Calculated properties

We ran ωB97X on C2H6Br5SeTa (Cmc21, orthorhombic) and found that its calculated band gap is 7.61 eV.
When MnO (R-3m, rhombohedral) (-1.2% (0001) biaxial strain) is calculated with r2SCAN meta-GGA, the volume is 10.6 Å³ per atom. Experiment gives unstrained MnO (Fm-3m) a volume of 10.97 Å³/atom (diffraction).
We ran DFT (PBEsol) on Ni7PdIn4 (P-6m2) and found that its calculated band gap is 0.00 eV.
When Cr2TiTa2C5 (R3m, rhombohedral) is calculated with r2SCAN meta-GGA (remark: doubtful), the volume is 10.2 Å³ per atom.
We ran DFT (PBEsol) on TiB (Pnma, orthorhombic) (-1.2% (010) biaxial strain) and found that its volume is 10.2 Å³ per atom. Measurements on unstrained TiB (Pnma) find a volume of 10.67 Å³/atom (diffraction).
When Ag3PO4 (P-43m) is calculated with HSEsol, the calculated band gap is 1.28 eV.
When MnGaAl3 (Imma, orthorhombic) (+0.75% (001) biaxial strain) is calculated with PET-OMat-S (machine-learned potential), the volume is 15.8 Å³ per atom.
We ran HSE06 hybrid DFT on MgPb3Se2Te2 (Cmm2) and found that its calculated smallest direct gap is 1.093 eV and its median energy of the optical transitions is 3.162 eV.
We ran HSE12 on Cu2Al3 (P-3m1, trigonal) (+2.4% [1-100] uniaxial strain) and found that its density of states within about 0.2 eV of the Fermi level is 0.179 states/eV per atom.
When AgPtB (P-3m1, trigonal) (-3% uniaxial deformation along [11-20], cell otherwise fixed) is calculated with HSE06 hybrid DFT (remark: doubtful: the cells may differ in a second way, such as a distortion that only some of them made, so their differences needn't come from the stated change), the density of states within about 0.4 eV of the Fermi level is 0.316 states/eV per atom.
When Sn3Se2Te4 (P-6m2) (on the lattice of Mo3Se2Te4) is calculated with r2SCAN+rVV10, the density of states within about 0.2 eV of the Fermi level is 0.575 states/eV per atom.
We ran DFT (PBEsol) on Zr2FeN (P63/mmc, hexagonal) and found that its calculated band gap is 0.00 eV.
We ran HSE06+D3(BJ) on C6H6S6 (P21/c, monoclinic) and found that its calculated smallest direct gap is 3.358 eV and its hole mass (harmonic mean over directions) is 3.561 m_e.
We ran r2SCAN meta-GGA on LuZn2Ga (Cmcm, orthorhombic) and found that its energy of formation is -0.46 eV per atom.
We ran HISS on NbV4Ni (F-43m, cubic) and found that its calculated band gap is 0.00 eV.
We ran r2SCAN+SOC on CaNbS3 (Pm-3m, cubic) (in the SrNbS3 lattice) and found that its calculated band gap is 0.00 eV.